Formula  Symmetry  Case  Method  Remark  Result  experimental value
TaRuAs  #216  (111) plane strained biaxially by +1.5%  evGW0@r2SCAN  -  calculated smallest direct gap 1.214 eV  -
LiHg2AlSe4  #82  -  DD-RSH-CAM  -  calculated smallest direct gap 2.172 eV  -
Li2HgSnSeTe3  Cm  +2.4% uniaxial strain along [010]  LDA  -  volume 29.4 Å³/atom  -
InGa2TeSe2  #156  -  r2SCAN+D3(BJ)  -  lattice constant a 3.953 Å; lattice constant c 24.92 Å; density 5.316 g/cm³; mean distance to the nearest neighbour 2.563 Å; shortest distance from Te to its first shell of neighbours 2.629 Å; longest distance from Te to its first shell of neighbours 2.632 Å  -
ZnSnCl6  #148  -  GGA-PBEsol  -  elastic constant C13 22.32 GPa; elastic constant C33 70.44 GPa; elastic constant C44 21.44 GPa; Poisson's ratio (Hill average) 0.242; longitudinal speed of sound in a polycrystal 3.831 km/s; transverse speed of sound in a polycrystal 2.235 km/s  -
MgYNiCu  #216  -  SCAN  -  density of states within about 0.2 eV of the Fermi level 0.648 states/eV per atom; mean Fermi velocity 5.718 10⁵ m/s  -
C2HgN2  #122  pressurized to 2 GPa  r2SCAN+D3(BJ)  without LO-TO splitting  top optical phonon 2276 cm-1  C2HgN2 (I-42d) at ambient pressure: highest zone-centre phonon = 2194 cm⁻¹ (infrared spectroscopy)
Lu4NO3  #221  -  GGA-PBEsol  -  energy of formation -2.62 eV/atom  -